DFT results

| formula | space group | case | method | result | experimental value |
|---|---|---|---|---|---|
| ordered GaO3Br0.5Cl0.5 | R3m | - | DFT (r2SCAN) | θD from the mean sound velocity 231.9 K | - |
| YMnTiSn2 | I-4m2 | - | PBEsol+DMFT | calculated energy gap 0.00 eV | - |
| InPbSb | P6_3mc | - | AM05 | density of states N(E) averaged over approximately EF ± 0.2 eV 0.403 states/eV per atom | - |
| zinc(II) selenide | Fm-3m | - | DFT-PBEsol | volume 18.3 Å³ per atom | ZnSe (F-43m): volume 22.55 Å³/atom (diffraction) |
| FeGa4 | P4/mmm | - | PBEsol+DMFT | calculated energy gap 0.00 eV | - |
| Al4Co8Nb3W | Pm-3m | - | DFT-PBEsol | density of states N(E) averaged over approximately EF ± 0.4 eV 0.679 states/eV per atom; spin polarization ratio near the Fermi energy -18.71 %; largest local magnetic moment (spin contribution) 0.994 μB | - |
| thortveitite-type manganese pyrovanadate | - | -0.8% biaxial strain in the (001) plane | GAM | volume 13.4 Å³ per atom | unstrained Mn2V2O7 (C2/m): volume 12.85 Å³/atom (diffraction) |
| Sc3IrCu2Al3 | P-62m | - | MACE-MPA-0 (machine-learned potential) | compression modulus 90 GPa | - |
| Ga3SSe2 | P3m1 | at 2 GPa | DFT (r2SCAN) | calculated energy gap 1.38 eV | - |
| C2N2O6S2 | C2/c | at 1.5 GPa | r2SCAN+D3(BJ) | CBM effective mass 3.44 m₀ | - |
| Hf5PbSe8 | C2/m | +2% biaxial strain in the (100) plane | r2SCAN+rVV10 | lattice parameter along the a axis 27.87 Å; length of lattice vector b 3.685 Å; unit-cell edge length c 6.479 Å; ρ_calc 8.670 g/cm3; mean nearest-neighbour (NN) spacing 2.707 Å; minimum distance from Se to its nearest neighbors 2.638 Å | - |
| GeLaNV | P4/nmm | on the lattice of LaNiGeN | DFT-PBEsol | density of states N(E) averaged over approximately EF ± 0.2 eV 0.530 states/eV per atom | - |